Task: estimate the CHGNet 0.3.0 (machine-learned potential) result for Co7Ni2Cu (P3m1) (-2.4% uniaxial strain along [0001]).
Answer: atomic volume 10.8 Å³/atom

Q: What does PBEsol give for CuSrSeF (P4/nmm) ((001) plane strained biaxially by +1.5%)?
A: The atomic volume is 17.9 Å³/atom.
Experimentally, unstrained CuSrSeF (P4/nmm) has a volume of 18.25 Å³/atom (diffraction).

Q: What does HISS give for AlHf₃ (Pm3̄n)?
A: The atomic volume is 20.9 Å³/atom.

Task: estimate the r2SCAN result for Sn₂BaO₃ (C2/c) (at 1 gigapascals).
Answer: atomic volume 20.4 Å³/atom

Task: estimate the LDA result for TiCoCuZn (F-43m).
Answer: atomic volume 11.9 Å³/atom

Q: What does BEEF-vdW give for CrCl3 (Pm-3m) (remark: not the ground state)?
A: The atomic volume is 26.9 Å³/atom.
In experiments on CrCl3 (P3212), the volume is 22.60 Å³/atom (diffraction).

Task: estimate the PBEsol result for Zn₃Cd₄S₂Se₅ (R3m).
Answer: atomic volume 19.9 Å³/atom

Q: What does PBEsol give for BaSr2Ti3O9 (P4/mmm)?
A: The atomic volume is 12.1 Å³/atom.

Q: What does MS-PBEl give for Mo₅W₄Ta (P4/mmm)?
A: The atomic volume is 15.8 Å³/atom.

Q: What does r2SCAN give for Zn₅AgIr₂ (I4/mmm) (uniaxial strain ∥ [100]: -0.5%)?
A: The atomic volume is 14.0 Å³/atom.

Q: What does r2SCAN give for Au₂AsBi (I4̄2d)?
A: The atomic volume is 24.9 Å³/atom.

Task: estimate the MACE-MPA-0 (machine-learned potential) result for HfSc₂O (P6₃/mmc).
Answer: atomic volume 17.1 Å³/atom